PBEsol gives tetragonal WCaO4 (-3% uniaxial strain along [001]) an average volume per atom of 13 A^3/atom. Measurements on unstrained WCaO4 (I41/a) find a volume of 13.04 Å³/atom (298 K, diffraction). MACE-MPA-0 (machine-learned potential) predicts that Sc3C (R-3m) has an average volume per atom of 20 A^3/atom.